According to PW91, rutile NiF₂ (P4₂/mnm) has a calculated Eg^dir of 1.457 eV. In the lab, NiF2 (P42/mnm) shows a band gap of 9.0 eV.
At the PBE0 level, tetragonal PbTiO₃ (ε_biax = +0.8% in the (110) plane) shows a calculated Eg^dir of 4.481 eV.
According to DFT (LDA), CdZn₄S₅ (I-4m2) has a calculated Eg^dir of 1.745 eV. Experimentally, CdZn4S5 (alloy, F-43m) has a band gap of 3.25 eV (film, 190 nm, optical absorption).
At the rVV10 level, SnCdO2 (P4mm) shows a calculated Eg^dir of 1.223 eV.
At the WC level, KBiO₂ (R-3m) shows a calculated Eg^dir of 1.648 eV.
According to DFT-r2SCAN, ZnGeO2 (P4/nmm) has a calculated Eg^dir of 2.352 eV.
According to GW (G0W0@PBE), Ga₂SeS (P6₃mc) (-1.5% (0001) biaxial strain, out-of-plane dimension fixed) has a calculated Eg^dir of 2.624 eV.
According to GLLB-SC, Sc2InN3 (I4/mmm) (-0.75% uniaxial strain along [110]) has a calculated Eg^dir of 2.041 eV.
At the optB86b-vdW level, Sc₄Se₃Te₃ (C2) shows a calculated Eg^dir of 0.797 eV.
According to DFT-PBE, a sheet of SnS (on the lattice of SnSe) has a calculated Eg^dir of 1.639 eV.
At the B3PW91 level, Cd₃HgSe₄ (P3m1) shows a calculated Eg^dir of 1.157 eV.
According to DFT-PBE, K3GaS3 (P21/c) (on the lattice of K3GaSe3) has a calculated Eg^dir of 2.458 eV.
According to GW (G0W0@PBE), cubic AlSb (ε_biax = +3% in the (001) plane) has a calculated Eg^dir of 1.692 eV. Experimentally, AlSb (F-43m) has a smallest direct gap of 2.22 eV (single crystal, 300 K, p-type, electroreflectance).
At the HSE06@PBE level, Al4Te2SeS (P3m1) (-2% uniaxial strain along [1-100]) shows a calculated Eg^dir of 2.043 eV.
According to HSE06@PBE, MgCdZnO₃ (P3m1) (-3% (0001) biaxial strain, out-of-plane dimension fixed) has a calculated Eg^dir of 2.951 eV.
At the DFT-PBE level, a sheet of GeSe (+3% biaxial strain in its plane) shows a calculated Eg^dir of 1.389 eV.
According to GW (G0W0@PBEsol), cubic BaTiO₃ has a calculated Eg^dir of 3.310 eV. Measurements on it find a band gap of 3.41 eV (thermal gap from high-temperature equilibrium conductivity (above 600 C), conductivity minimum vs PO2).
At the DFT-HSE06 level, high quartz (SiO₂) shows a calculated Eg^dir of 7.522 eV. In experiments on SiO2 (P42/mnm), the optical gap is 8.75 eV (single crystal, 290 K, optical absorption threshold).
At the DFT-r2SCAN level, BiOF (R-3m) (-1.2% biaxial strain in the (0001) plane) shows a calculated Eg^dir of 3.642 eV. As measured, unstrained BiOF (P4/nmm) has a band gap of 3.64 eV.
At the GW (G0W0@PBE) level, 3C-SiC (F-43m) (+2% uniaxial strain along [110]) shows a calculated Eg^dir of 5.436 eV. Experimentally, unstrained SiC (3C, F-43m) has a smallest direct gap of 6.0 eV (298 K).
According to DFT-r2SCAN, PbCaZr2O6 (Cmmm) has a calculated Eg^dir of 3.428 eV.
At the DFT-r2SCAN level, defect chalcopyrite CdGa₂Se₄ (I-4) (+1.5% (110) biaxial strain, out-of-plane dimension fixed) shows a calculated Eg^dir of 1.822 eV. As measured, unstrained CdGa2Se4 (thiogallate, I-4) has a smallest direct gap of 2.32 eV (300 K, allowed transition, optical).
At the DFT-PBE level, O1-NiO2 (P-3m1) (+1% biaxial strain in the (0001) plane, other dimensions held) shows a calculated Eg^dir of 1.037 eV.
According to PBE+D3, Sn₃CO₈ (P3m1) has a calculated Eg^dir of 0.159 eV.
At the DFT-HSE06 level, RuAsP (Pmn2₁) (under uniaxial strain of -2.25% in the [001] direction, other dimensions fixed) shows a calculated Eg^dir of 1.466 eV.
At the DFT-HSE06 level, GeSnO4 (Cmmm) shows a calculated Eg^dir of 3.147 eV.
At the DFT-PBE level, Zn₂SeTe (P3m1) (under uniaxial strain of +3% in the [0001] direction, other dimensions fixed) shows a calculated Eg^dir of 0.302 eV. When unstrained ZnSe0.5Te0.5 (alloy, F-43m) is measured, the band gap is 2.12 eV.
According to HSE06@PBE, ZnGeO₃ (R3c) (lattice fixed to that of ZnSnO₃) has a calculated Eg^dir of 1.792 eV.
At the HSE06@PBE level, Hf₂ZrSnS₈ (I-42m) shows a calculated Eg^dir of 2.350 eV.
At the HSE06@PBE level, TaO₂F (P4₂/mmc) (pressure: 4.5 GPa) shows a calculated Eg^dir of 4.417 eV. As measured, TaO2F (Pm-3m) at ambient pressure has an optical gap of 4.1 eV (powder, diffuse reflectance).
According to DFT-HSE06, PbSc₂Te₄ (R-3m) has a calculated Eg^dir of 1.682 eV.
According to DFT-PBEsol, Sc₂InAl₂N₅ (C2/m) (ε_biax = +0.5% in the (010) plane) has a calculated Eg^dir of 1.930 eV.